With r2SCAN+rVV10, we obtain for AuSbTe (C2/c) an energy above the hull (EAH) of 0.0 meV per atom, a cohesive energy per atom of 3.16 eV/atom, a density ρ of 9.09 g/cm^3 and an E_form (SOC) of -0.115 eV/atom.
With r2SCAN+U, we obtain for NiPdPt2O6 (Cmmm) an energy above the hull (EAH) of 0.0 meV per atom, a density ρ of 9.75 g/cm^3 and an E_form (SOC) of -0.850 eV/atom.
With r2SCAN+rVV10, we obtain for AlCuP2Se6 (R3) an energy above the hull (EAH) of 0.0 meV per atom, a cohesive energy per atom of 3.48 eV/atom and a density ρ of 4.52 g/cm^3.
With r2SCAN+rVV10, we obtain for HgZnSe2 (Cm) an energy above the hull (EAH) of 23 meV per atom, a cohesive energy per atom of 2.48 eV/atom, a density ρ of 6.92 g/cm^3 and an E_form (SOC) of -0.525 eV/atom.
Calculations on Ru3Bi3O11 (Pn-3) with r2SCAN meta-GGA (remark: One compound that might be among its lowest competing phases, Bi15Ru16O55 (from the Materials Project, space group Cm, with 172 atoms in its primitive cell), went uncalculated, so the energy above the hull may be too low) yield an energy above the hull (EAH) of 0.0 meV per atom.
With r2SCAN meta-GGA, we obtain for SrMgSbF (P4/nmm) an energy above the hull (EAH) of 24 meV per atom, a cohesive energy per atom of 3.89 eV/atom, a density ρ of 4.45 g/cm^3 and an E_form (SOC) of -2.154 eV/atom.
Calculations on Cu2La2O2SeS (P4mm) with r2SCAN meta-GGA yield an energy above the hull (EAH) of 1 meV per atom, a cohesive energy per atom of 5.60 eV/atom and a density ρ of 6.49 g/cm^3.
Calculations on InHgPSe (R3m) with r2SCAN+rVV10 yield an energy above the hull (EAH) of 29 meV per atom, a cohesive energy per atom of 2.72 eV/atom, a density ρ of 6.54 g/cm^3 and an E_form (SOC) of -0.321 eV/atom.